DFT results

At the PET-OMat-S (machine-learned potential) level, hexagonal BaNiCuSi in P63mc shows a lowest optical phonon frequency at Γ (imaginary shown as negative) of 35.50 cm-1. According to SevenNet-l3i5 (machine-learned potential), K2PI5 in I4mm has a bulk modulus B_0 of 9 GPa. According to HSE06 hybrid DFT, tetragonal CaRh2Zn2B in P4/mmm has a bulk modulus B_0 of 119 GPa. At the SG4 level, orthorhombic YInO3 in Pnma shows a one-third of the trace of the high-frequency dielectric tensor of 4.626 and an isotropically averaged refractive index n(λ → ∞) of 2.151. According to DFT (PBEsol), rhombohedral TeO3 in R-3c ((0001)-plane biaxial strain: -3%, cell clamped out of plane) has an energy relative to the unstrained structure of 14.42 meV per atom and an average in-plane stress (σ_xx + σ_yy)/2 (tensile > 0) of -6.572 GPa. At the r2SCAN meta-GGA level, Sc3N2 in C2/m shows a mean atomic volume of 14.1 Å3/atom. According to PET-OMAD-S (machine-learned potential), Y2AuIn in P4/mmm has a bulk modulus B_0 of 70 GPa. At the MACE-MPA-0 (machine-learned potential) level, hexagonal Nb6As5P in P-62m shows a lowest optical phonon frequency at Γ (imaginary shown as negative) of 113.7 cm-1. According to DFT-LDA, rhombohedral BaIrBr6 in R-3m has a ΔE_f of -1.27 eV per atom. According to mBEEF, tetragonal VPd2Zn in P4/mmm has a DOS near E_F (about ±0.2 eV) of 0.590 states/eV per atom and an avg. Fermi velocity v_F of 4.302 10⁵ m/s. According to DFT-LDA, Au has a mean atomic volume of 16.6 Å3/atom. In experiments on it, the volume is 16.88 Å³/atom (293 K, diffraction). According to DFT (PBEsol), cubic Nb3Sn (+2% [111] uniaxial strain) has a lowest optical phonon frequency at Γ (imaginary shown as negative) of 89.06 cm-1. At the AM05 level, Sr2SbCl in R-3m shows a lowest optical phonon frequency at Γ (imaginary shown as negative) of 71.99 cm-1. At the r2SCAN meta-GGA level, Li2RaGeSe4 in I-42m shows an electron effective mass m* of 0.43 m₀. At the LDA+SOC level, orthorhombic TiAg in Pmma (ε_biax = +1.2% in the (010) plane) shows a calculated energy gap of 0.00 eV. At the HSE06+D3(BJ) level, LaH2I in R-3m (+4.5% shear strain between [11-20] and [1-100]) shows a lowest optical phonon frequency at Γ (imaginary shown as negative) of 38.48 cm-1.